Calculated properties

Formula & Space group & System & Theory & Remark & Magnetic moment [μ_B/atom] & experiment \\
\hline
rhombohedral CaMnF₆ (calcium manganese fluoride) & #148 & +1.5% biaxial strain in (0001), no Poisson relaxation & DFT (r2SCAN) & doubtful: it relaxed to a cell whose proportions differ from the given one's by over 8% & 0.38 & - \\
tetragonal Fe₂CoGe (iron cobalt germanide) & #123 & - & r²SCAN+SOC & - & 1.61 & Fe2CoGe (F-43m): saturation moment per atom 1.35 μB (polycrystal, 5 K, SQUID magnetometry at 5 T) \\
monoclinic BaSr₂NiO₄ (barium strontium nickel oxide) & #15 & at 5 gigapascals & SOGGA11 & - & 0.25 & - \\
triclinic CoSnCl₅F & #1 & at 2 gigapascals & DFT (LDA) & - & 0.38 & - \\